{"formula": "orthorhombic SiSe2", "sg": "Ibam", "case": "+1.5% biaxial strain in the (001) plane", "xc": "r2SCAN+D3(BJ)", "atomic volume [Å³ per atom]": 28.8, "measured": "unstrained SiSe2 (Ibam): volume = 28.25 Å³/atom (diffraction)"}
{"formula": "ordered Sn₀.₇₅Ge₀.₂₅Se", "sg": "No. 6", "case": "+0.5% biaxial strain in the (001) plane", "xc": "r2SCAN+rVV10", "atomic volume [Å³ per atom]": 26.5}
{"formula": "Heusler MnNi₂In", "xc": "DFT-PBE", "atomic volume [Å³ per atom]": 13.9, "measured": "volume = 14.01 Å³/atom (diffraction)"}
{"formula": "rock salt GaN", "xc": "DFT-PBE", "atomic volume [Å³ per atom]": 9.8, "measured": "GaN (P63mc): volume = 11.52 Å³/atom (diffraction)"}
{"formula": "Sb₄OSe₄Te", "sg": "No. 8", "case": "-1% biaxial strain in the (100) plane", "xc": "SevenNet-0+D3(BJ) (machine-learned potential)", "atomic volume [Å³ per atom]": 26.5}
{"formula": "anti-NiAs-type NbN", "case": "+0.8% uniaxial strain along [1-100]", "xc": "MACE-MPA-0 (machine-learned potential)", "atomic volume [Å³ per atom]": 10.9, "measured": "unstrained NbN (P63/mmc): volume = 10.55 Å³/atom (diffraction)"}
{"formula": "Ag₅CuSn₂", "sg": "No. 25", "case": "+1.5% biaxial strain in the (001) plane", "xc": "MACE-MPA-0 (machine-learned potential)", "atomic volume [Å³ per atom]": 18.9}
{"formula": "Sr₂TiNbO₆", "sg": "No. 87", "case": "+1.5% biaxial strain in the (001) plane", "xc": "MACE-MPA-0 (machine-learned potential)", "atomic volume [Å³ per atom]": 13.2}
{"formula": "ScInGa2Se6", "sg": "R3", "xc": "DFT-PBEsol", "atomic volume [Å³ per atom]": 22.9}
{"formula": "Al₃NP₂", "sg": "No. 156", "case": "-1.5% biaxial strain in the (0001) plane", "xc": "SevenNet-l3i5+D3(BJ) (machine-learned potential)", "atomic volume [Å³ per atom]": 15.9}
{"formula": "CuScF₄", "sg": "No. 65", "case": "at 1 GPa", "xc": "DFT-PBEsol", "atomic volume [Å³ per atom]": 13.0}
{"formula": "SiO2", "sg": "Fd-3m", "case": "-1% biaxial strain in the (110) plane", "xc": "PW91", "atomic volume [Å³ per atom]": 17.4, "measured": "unstrained SiO2 (Fd-3m): volume = 15.04 Å³/atom (diffraction)"}